{"compound": "tetragonal ScZr2", "space_group": "No. 139", "method": "MACE-MPA-0 (machine-learned potential)", "cell volume per atom [Å^3/atom]": 23.4}
{"compound": "Cu2CdSiSe3Te", "space_group": "Cm", "method": "PBEsol", "cell volume per atom [Å^3/atom]": 23.2}
{"compound": "tetragonal TaNi2Si2", "space_group": "No. 139", "method": "PET-OMat-S (machine-learned potential)", "cell volume per atom [Å^3/atom]": 12.9}
{"compound": "orthorhombic TaSi7C2Ge6", "space_group": "No. 44", "method": "PBEsol", "cell volume per atom [Å^3/atom]": 18.4}
{"compound": "tetragonal Mg2TiGa", "space_group": "No. 123", "method": "HSE06", "cell volume per atom [Å^3/atom]": 17.8}
{"compound": "rhombohedral Mg2LaTaO6", "space_group": "No. 148", "method": "PBEsol", "cell volume per atom [Å^3/atom]": 12.8}
{"compound": "monoclinic CsRbMg3SiAs4", "space_group": "No. 3", "method": "r2SCAN", "cell volume per atom [Å^3/atom]": 27.9}
{"compound": "orthorhombic Rb2ZrClI2Br3", "space_group": "No. 42", "method": "mBEEF", "cell volume per atom [Å^3/atom]": 38.9}
{"compound": "trigonal InGa3Al2P6", "space_group": "No. 156", "method": "BLYP", "cell volume per atom [Å^3/atom]": 22.8}
{"compound": "hexagonal MgCuGa", "space_group": "No. 189", "method": "PBEsol", "cell volume per atom [Å^3/atom]": 15.8}
{"compound": "rhombohedral Sr2BiNbO6", "space_group": "No. 148", "method": "MACE-MPA-0 (machine-learned potential)", "cell volume per atom [Å^3/atom]": 15.4}
{"compound": "Na2MgSbH", "space_group": "P4/mmm", "method": "rev-vdW-DF2", "cell volume per atom [Å^3/atom]": 19.3}
{"compound": "orthorhombic Ba2CdO3", "space_group": "No. 71", "method": "PBEsol", "cell volume per atom [Å^3/atom]": 17.8}
{"compound": "monoclinic Zr4Ga3Si5", "space_group": "No. 8", "method": "HSE06", "cell volume per atom [Å^3/atom]": 17.2}
{"compound": "rock-salt ZrC", "space_group": "Fm-3m", "system": "+2% uniaxial strain along [111]", "method": "HSE06", "cell volume per atom [Å^3/atom]": 13.1, "experiment": "unstrained ZrC (Fm-3m): volume = 12.98 Å³/atom (298 K, diffraction)"}
{"compound": "CsO", "space_group": "Cmce", "method": "PBEsol", "cell volume per atom [Å^3/atom]": 25.2, "experiment": "CsO (Immm): volume = 26.11 Å³/atom (diffraction)"}
{"compound": "rhombohedral La2SbTe", "space_group": "No. 160", "method": "vdW-DF-cx", "cell volume per atom [Å^3/atom]": 33.8}
{"compound": "tetragonal CsLiZnTe2", "space_group": "No. 119", "method": "PET-OMat-S (machine-learned potential)", "cell volume per atom [Å^3/atom]": 32.5}
{"compound": "orthorhombic MgRhZn", "space_group": "No. 38", "system": "biaxially strained by +3% in the (100) plane", "method": "r2SCAN", "cell volume per atom [Å^3/atom]": 15.1}
{"compound": "triclinic Ag4Ti2S2Te3Se", "space_group": "No. 1", "method": "HISS", "cell volume per atom [Å^3/atom]": 27.4}
{"compound": "orthorhombic Si2CSn", "space_group": "No. 42", "method": "HSE06", "cell volume per atom [Å^3/atom]": 18.5}
{"compound": "rhombohedral KHI2", "space_group": "No. 166", "method": "WC", "cell volume per atom [Å^3/atom]": 45.8}
{"compound": "orthorhombic LuO3", "space_group": "No. 63", "system": "biaxially strained by -1% in the (001) plane", "method": "PBEsol", "cell volume per atom [Å^3/atom]": 10.9}
{"compound": "tetragonal Si3Ge2Sn", "space_group": "No. 119", "system": "uniaxial strain ε = -3.6% along [001]", "method": "GFN1-xTB (tight binding)", "cell volume per atom [Å^3/atom]": 23.8}
{"compound": "Ge9C5", "space_group": "R3m", "method": "r2SCAN", "cell volume per atom [Å^3/atom]": 14.7}
{"compound": "CaYCd2", "space_group": "Fm-3m", "method": "rMS-RPBEl", "cell volume per atom [Å^3/atom]": 27.3}
{"compound": "trigonal GeSi2", "space_group": "No. 156", "method": "r²SCAN+SOC", "cell volume per atom [Å^3/atom]": 20.9}
{"compound": "zircon-type LuPO4", "space_group": "I41/amd", "system": "-3% uniaxial strain along [001]", "method": "r2SCAN", "cell volume per atom [Å^3/atom]": 11.3, "experiment": "unstrained LuPO4 (I41/amd): volume = 11.45 Å³/atom (diffraction)"}
{"compound": "orthorhombic Pt2RhZn", "space_group": "No. 25", "method": "SevenNet-0 (machine-learned potential)", "cell volume per atom [Å^3/atom]": 14.9}
{"compound": "rhombohedral Au2GaSb", "space_group": "No. 160", "method": "PBEsol", "cell volume per atom [Å^3/atom]": 20.9}
{"compound": "tetragonal MgScNS", "space_group": "No. 123", "method": "PBEsol", "cell volume per atom [Å^3/atom]": 14.1}
{"compound": "orthorhombic Y2Se2Te", "space_group": "No. 71", "method": "PBEsol", "cell volume per atom [Å^3/atom]": 30.9}